Simulation summary

Cl1 I1 Ni1, isolated sheet, -0.5% in-plane biaxial strain
functional: LDA+U
net magnetization: 0.67 μB/atom

In1 Na1 O2 (P4mm)
functional: PBEsol
ΔH_f: -1.25 eV per atom

Gd2Fe7P4 (Pmn21)
functional: PBE+U
ΔH_f: -0.70 eV per atom

Fe1 Ni2 (Cmmm), (100) biaxial strain, ε = +1.5%
functional: RPBE
density of states within about 0.2 eV of the Fermi energy: 0.821 states/eV per atom
electron spin polarization in an energy window around E_F: -62.39 %
largest atomic spin magnetic moment: 2.826 Bohr magnetons

Fe6 Ga6 Mn1 (Immm)
functional: PBE
cell volume per atom: 13.8 Å³ per atom

Cs1 F6 Hf1 Tl1 (P3m1)
functional: PET-MAD-S 1.6 (machine-learned potential)
bulk elastic modulus: 26 GPa

wurtzite BAs (P6₃mc), (0001) biaxial strain, ε = -2.4%
functional: PBEsol
remark: without LO-TO splitting
highest Γ-point phonon frequency: 729 1/cm
expt.: unstrained BAs (zinc blende, F-43m): highest zone-centre phonon = 697.7 cm⁻¹ (single crystal, Raman spectroscopy)

Ge1 Sb2 Se2 Te2 (R-3m), (0001) biaxial strain, ε = -1.5%
functional: LDA
cell volume per atom: 25.8 Å³ per atom

Cd2 Pb1 Te3 (P3m1)
functional: PBEsol
cell volume per atom: 37.8 Å³ per atom

Al1 Au1 Lu1 (F-43m)
functional: MACE-MPA-0 (machine-learned potential)
lowest Γ-point phonon frequency excluding acoustic modes (imaginary reported as negative): 112.5 1/cm

6H-SiC (P63mc), started as P63mc
functional: MEAM (force field)
elastic constant C44: 111.2 GPa
energy difference ΔE with respect to the wurtzite phase: -4.22 meV/atom
ν_H: 0.254
Vickers hardness predicted by an empirical model: 20.38 GPa
longitudinal sound velocity v_l (polycrystalline): 11.29 km s⁻¹
transverse acoustic velocity v_T in polycrystalline form: 6.479 km s⁻¹
expt.: C44 = 169 GPa (6H, single crystal), Poisson's ratio = 0.16 (α (mainly 6H), ceramic, pressureless sintered with B, residual graphite, density 3.163 g/cm3, ultrasonic wave speeds), Knoop hardness = 2460 kgf/mm², or 24.12 GPa (6H), longitudinal speed of sound = 13300 m/s (6H, 300 K, ultrasonic resonance); SiC (phase not stated): transverse speed of sound = 7.54 km/s (ceramic, armour-grade tile, density 3.152 g/cm3, ultrasonic)

Ca1 Co2 Mn2 Zr1 (Imm2), (001) in-plane biaxial strain of +2%, no out-of-plane cell relaxation
functional: LDA
net magnetization: 0.74 μB/atom

Hf1 N1 (P6₃/mmc)
functional: PBEsol
cell volume per atom: 11.5 Å³ per atom
expt.: Hf1 N1 (Fm-3m): volume = 11.53 Å³/atom (diffraction)

NbS2, sheet, +1.5% biaxial strain in its plane
functional: GFN1-xTB (tight binding)
density of states within about 0.2 eV of the Fermi energy: 1.520 states/eV per atom
energy relative to the unstrained structure: 3.978 meV/atom
mean in-plane stress (σ_xx + σ_yy)/2 (negative in compression): 1.202 N/m

Ag2 Ni1 O8 V3 (R-3m)
functional: PBE+U
calculated E_g sampled on the k-grid (possibly larger than the full-zone gap, set to 0 when less than 0.1 eV): 0.91 eV

ordered Si₀.₅Ge₀.₅O₂ (P2₁)
functional: RPBE
electron effective mass: 0.57 m_e

Mo2 Re1 Te8 Ti1 (P-6m2), pressure: 3 GPa
functional: rev-vdW-DF2
cell length a: 3.558 angstrom
c-axis lattice parameter: 26.66 angstrom
crystallographic density D_x: 8.221 g/cm³
mean distance to the closest neighbouring atom: 2.724 angstrom
shortest Mo–X distance (X in the first shell): 2.727 angstrom
d_max from Mo to its first coordination shell: 2.737 angstrom

Cl2 Ni1 O8, isolated sheet, +0.5% in-plane biaxial strain
functional: PBEsol+U
E_vac − E_CBM: 4.73 eV

Au7 Rb4 Sn2 (R-3m), (11-20) biaxial strain, ε = +0.75%
functional: PBE
density of states within about 0.4 eV of the Fermi energy: 0.263 states/eV per atom
energy relative to the unstrained structure: 0.545 meV/atom
average in-plane stress (tensile positive): 0.348 GPa

Fe2 Mn1 Ni3 (Pmmm), (100) biaxial strain, ε = +1.5%
functional: PET-OMat-S (machine-learned potential)
cell volume per atom: 11.7 Å³ per atom

ordered TiGe₀.₅Si₀.₅O₄ (C2/m)
functional: rigid-ion Morse (force field)
lowest Γ-point phonon frequency excluding acoustic modes (imaginary reported as negative): 167.1 1/cm

B2 Ga1 N2 P1 (P3m1), pressure: 5 GPa
functional: TASK
calculated band-gap energy: 0.87 eV

Ruddlesden-Popper Ba₂ZrS₄, (001) biaxial strain, ε = +0.5%
functional: HSE06@PBE
calculated minimum vertical band gap: 1.782 eV

ordered Sn₀.₂₅Si₀.₇₅ (P3m1), pressure: 3 GPa
functional: PBE
remark: without LO-TO splitting
highest Γ-point phonon frequency: 470 1/cm

Cr1 Hf1 Sb2 (P-3m1)
functional: SevenNet-l3i5 (machine-learned potential)
remark: not the ground state
bulk elastic modulus: 63 GPa

W3AlC2 (P63/mmc)
functional: PBE
elastic constant C33: 378.1 GPa
elastic constant C44: 98.13 GPa
ν_H: 0.316
longitudinal sound velocity v_l (polycrystalline): 5.312 km s⁻¹
transverse acoustic velocity v_T in polycrystalline form: 2.756 km s⁻¹
Θ_D (elastic): 394.7 K

La1 Sb2 (Cmce), (001) biaxial strain, ε = +1.2%
functional: PBEsol
cell length a: 6.399 angstrom
lattice constant b: 6.280 angstrom
c-axis lattice parameter: 17.75 angstrom
crystallographic density D_x: 7.121 g/cm³
mean distance to the closest neighbouring atom: 3.072 angstrom
shortest Sb–X distance (X in the first shell): 2.867 angstrom
expt.: La1 Sb2 (Cmce): a = 4.42, c = 18.56 Å (diffraction, on the paper's own axes)

ordered AlP₀.₅As₀.₂₅Sb₀.₂₅ (P-42m)
functional: r2SCAN
bulk elastic modulus: 76 GPa

ordered LiCl₀.₇₅Br₀.₂₅ (Cmmm), ε = -3% along [100], all other strain components zero
functional: revPBE
remark: without LO-TO splitting
highest Γ-point phonon frequency: 387 1/cm

ordered Ge₀.₉₃₇₅Si₀.₀₆₂₅ (Pm), pressure: 1 GPa
functional: PET-MAD-S 1.6 (machine-learned potential)
cell volume per atom: 22.4 Å³ per atom

wurtzite AlSb, uniaxial strain ε = -0.75% along [0001]
functional: r2SCAN
energy relative to the unstrained structure: 0.587 meV/atom
axial stress under uniaxial loading (tensile positive): -0.830 GPa

Cd4 Mg2 S3 Se3 (P3m1)
functional: PBEsol
m_h* (harmonic average over directions): 0.382 m_e